DFT results

Compound, Space group, System, Functional, Result, measured
M-type GdO4Ta, #15, (0 1 0) face, DFT (r2SCAN), specific surface energy 0.78 J/m², -
AgGaMg2Te4, #121, -, DFT (r2SCAN), "lattice thermal conductivity along the a axis at 300 K from the Boltzmann transport equation with r2SCAN 2.72 W/(m K); phonon thermal conductivity along b at 300 K from r²SCAN Boltzmann transport calculations 2.72 W/(m K); lattice thermal conductivity along the c axis at 300 K (BTE, r2SCAN) 2.70 W/(m K); phonon mean free path at 50% cumulative lattice thermal conductivity at 300 K (BTE, r2SCAN) 95.3 nm; isotropic average of the lattice thermal conductivity tensor at 300 K without isotopic disorder (phonon Boltzmann equation, r2SCAN meta-GGA) 2.75 W/(m K); relative weight of four-phonon processes in the scattering of heat-conducting phonons at 300 K (r2SCAN Boltzmann transport) 23.1 %", -
P4SiSnZn2, #82, -, hybrid DFT (HSE06), net magnetization 0.00 Bohr magnetons per atom, -
NiSiZr2, #11, -, "r2SCAN, harmonic", "frequency of the lowest-lying optic mode at the Brillouin-zone centre (r²SCAN, imaginary taken as negative) 108 cm-1; r2SCAN wavenumber of the highest optical mode at Γ excluding the non-analytical term 350 cm-1; lowest cell-doubling phonon frequency (r2SCAN, negative if imaginary) 66 cm-1; r2SCAN most negative phonon frequency (0 if no imaginary modes) 0 cm-1; highest phonon frequency calculated with r2SCAN 353 cm-1; average phonon frequency (r2SCAN) 192 cm-1", -
CoV3, #223, -, "r2SCAN, from the Fermi surface", average plasma frequency 3.56 eV, -
Sn2Te3, Pnma, temperature: 300, HSE06+D3, "4-phonon scattering normalised by total scattering for heat-transporting modes at 300 K (phonon Boltzmann equation, HSE06 hybrid DFT) 16.3 %; phonon MFP at 50% of cumulative κ_L at 300 K from the HSE06 Boltzmann transport equation 10.5 nm", -
Nb3Sc2Si3, #38, -, DFT (r2SCAN), mean atomic volume 17.3 Å^3/atom, -
pyrochlore O7Sm2Ti2, -, -, hybrid DFT (HSE06), calculated density 6.35 g/cc; energy relative to the most stable decomposition products 24 meV/atom, -
Cu2CdSiTeSe3, Cm, -, DD-RSH-CAM with spin-orbit coupling, theoretical E_g 1.66 eV, -
EuGd2S4, #122, -, DFT (r2SCAN), bulk elastic modulus 71 GPa, -
MgCd4Te5, I-4m2, (101) surface, r2SCAN+rVV10, specific surface energy 0.45 J/m², -
AlNbO4, Cmmm, -, hybrid DFT (HSE06), theoretical minimum direct band gap 3.05 eV; calculated density 4.97 g/cc; energy relative to the most stable decomposition products 89 meV/atom, -
GeS2, #137, -, r2SCAN+rVV10, "largest eigenvalue of κ_lat (r2SCAN, phonon BTE, T = 300 K) 37.86 W/(m K)", -
B4PtRh4Sr2, #69, (1 3 3) face, DFT (r2SCAN), vacuum work function 3.53 eV, -
Ge4SeTe3, #160, (11-20) face, r2SCAN+rVV10, specific surface energy 0.44 J/m², -
Ga3InO6, #146, "temperature: 900, bands: hse06, carriers: electrons, doping: 19", "derived from AMSET without the carriers' screening of phonons (r2SCAN's bands fitted to HSE06's, with spin-orbit coupling), and from the phonons' Boltzmann equation (r2SCAN)", peak n-type ZT at 900 K with the lattice thermal conductivity scaled from 300 K 0.068, -
CsIn5S8, #12, -, "HSE06 with spin-orbit coupling where it matters, averaged at 300 K, over all directions", average hole effective mass (HSE06) 1.31 m0, -
CaGaGe, #194, -, "r2SCAN, from the Fermi surface", average plasma frequency 2.28 eV, -
chalcopyrite BeSnAs2, I-42d, -, DFT (r2SCAN), "largest eigenvalue of κ_lat (r2SCAN, phonon BTE, T = 300 K) 26.69 W/(m K); lattice thermal conductivity enhancement on isotopic purification at 300 K (r2SCAN) 7.1 %", -
Ta2AuAl3, P63/mmc, -, DFT (r2SCAN), calculated density 11.24 g/cc; energy relative to the most stable decomposition products -39 meV/atom; crystal binding energy relative to isolated atoms 5.45 eV per atom; electronic density of states at the Fermi level N(E_F) 0.21 per eV per atom, -
Au2Ga2Li, #164, -, "r2SCAN+rVV10, from the Fermi surface", average plasma frequency 6.19 eV, -
Gd2SiO5, C2/c, (20-1) surface, DFT (r2SCAN), E_vac − E_VBM 6.34 eV, -
HoPt, #63, (1 1 1) face, DFT (r2SCAN), specific surface energy 1.17 J/m², -
N4Th3, #166, -, "r2SCAN, at 300 K with vibrations", phonon-corrected volume V at 300 K from the r2SCAN meta-GGA 17.15 Å^3/atom, volume = 16.96 Å³/atom (diffraction)